- SrPbRu2O6 (space group Fm-3m): PET-OMat-S (machine-learned potential) (remark: without LO-TO splitting) highest Γ-point phonon frequency 657 cm⁻¹
- Ge3Si (space group R3m): SCAN (remark: doubtful: it includes the strain energy of another functional's geometry) enthalpy of formation 0.02 eV/atom
- Ta2W2Se7Te (space group P1): r²SCAN+D3(BJ) enthalpy of formation -0.68 eV/atom
- Ba4CaO5 (space group I4/mmm), (100) in-plane biaxial strain of -1.6%: PET-OMat-S+D3(BJ) (machine-learned potential) strain energy E_s 4.184 meV/atom, direction-averaged in-plane stress σ_ip (positive for tension) -2.111 GPa
- Ir2PtPdSi4 (space group Pm), (001) in-plane biaxial strain of -2.4%: PET-MAD-S 1.6 (machine-learned potential) average volume per atom 14.1 Å3/atom
- KYTi2O6 (space group P4/mmm), at a pressure of 6 GPa: HSEsol theoretical energy gap 3.10 eV
- Pb2CaMoO6 (space group Fm-3m): GGA-PBE electron effective mass 0.73 mₑ
- Mg3Zn2O5 (space group R-3m), at a pressure of 2 GPa: PET-OMAD-S+D3(BJ) (machine-learned potential) average volume per atom 9.2 Å3/atom
- Ir, +1.5% (111) biaxial strain, out-of-plane dimension fixed: GGA-PBE theoretical energy gap 0.00 eV [lab value: unstrained Ir (Fm-3m): band gap = 0 eV (a metal, no gap)]
- Ti2CO2 (space group I-4m2), at 3 GPa: LAK average volume per atom 12.5 Å3/atom
- LuTaS2Se2 (space group Pm): r²SCAN+D3(BJ) enthalpy of formation -1.46 eV/atom
- In5AlP4As2 (space group P3m1): SCAN (remark: doubtful: it includes the strain energy of another functional's geometry) enthalpy of formation -0.36 eV/atom
- ZrPtS4 (space group P2/m), (100) in-plane biaxial strain of -4.5%: LDA average volume per atom 17.8 Å3/atom
- Pb6SSe2Te3 (space group C2), (100) in-plane biaxial strain of +0.8%: SevenNet-l3i5 (machine-learned potential) strain energy E_s 0.628 meV/atom, direction-averaged in-plane stress σ_ip (positive for tension) 0.295 GPa
- CdZn3Se3Te (space group Pmm2): GGA-PBE a 4.213 Å, b-axis lattice constant 4.214 Å, length of lattice vector c 11.96 Å, crystallographic density D_x 5.266 g/cm^3, mean nearest-neighbour distance 2.548 Å, min. Se–1NN distance 2.507 Å
- InAuS3 (space group Cc), (001) in-plane biaxial strain of +1.5%: HSE06@PBE theoretical lowest direct band-gap energy E_dir 2.436 eV
- Ti2NTe (space group Pmm2), in the Hf2NTe lattice: LDA density of states within about 0.2 eV of the Fermi energy 1.048 states/eV per atom, maximum site-projected spin moment 0.000 μB
- NaCl-type CsI, (111) in-plane biaxial strain of +2%: GGA-PBEsol total (electronic + ionic) dielectric constant 5.7 [lab value: unstrained CsI (Pm-3m): static permittivity = 6.49]
- Ag2Bi (space group R-3m): GGA-PBEsol crystallographic density D_x 10.95 g/cm^3, mean nearest-neighbour distance 2.879 Å, a 3.296 Å, length of lattice vector c 20.55 Å, average distance from the Bi site to its 12 nearest neighbors 3.183 Å
- Li2P3 (space group C2/m), at a pressure of 1.5 GPa: HSE theoretical lowest direct band-gap energy E_dir 1.468 eV
- SnSi11 (space group Cm), at a pressure of 8 GPa: GGA-PBE average volume per atom 21.2 Å3/atom
- Mg2CdHgTe4 (space group Cm): GGA-PBEsol orientationally averaged effective hole mass (harmonic average) 0.235 mₑ
- CdHgSSe (space group R3m): optB88-vdW average volume per atom 28.3 Å3/atom
- Sc3AlN4 (space group P4/mmm): SevenNet-0 (machine-learned potential) elastic constant C44 124.6 GPa, isotropic Poisson ratio (VRH) 0.261, longitudinal sound velocity v_l (polycrystalline) 9.555 km s⁻¹, shear sound speed (polycrystalline) 5.431 km s⁻¹, elastic-constant Debye temperature T_D 813.0 K
- Na5AlSe2S2 (space group P21): GGA-PBEsol average volume per atom 23.5 Å3/atom
- TaMnP (space group P4/nmm): AM05 (remark: doubtful: it includes the strain energy of another functional's geometry) enthalpy of formation -0.80 eV/atom
- HgCuSTe (space group P-4m2): GGA-PBE (remark: without LO-TO splitting) highest Γ-point phonon frequency 265 cm⁻¹
- Ti3NiSi8 (space group Pm-3m), in the Co3NiSi8 lattice: LAK density of states within about 0.4 eV of the Fermi energy 0.466 states/eV per atom
- Sr2ZrTiO6 (space group P4/mmm), P4/mmm ordering, 33% unlike pairs: GGA-PBEsol average volume per atom 13.0 Å3/atom
- TlLi3H8N4 (space group I-4): PET-OMAD-S (machine-learned potential) elastic constant C11 32.14 GPa, elastic constant C12 10.85 GPa, elastic constant C13 10.36 GPa, elastic constant C33 42.21 GPa, elastic constant C44 -217.1 GPa
- Pb2HfTiO6 (space group P4mm): GGA-PBEsol electron effective mass 0.82 mₑ
- Ga3B2As5 (space group R3m): GGA-PBEsol a 3.752 Å, length of lattice vector c 46.58 Å, crystallographic density D_x 5.311 g/cm^3, mean nearest-neighbour distance 2.235 Å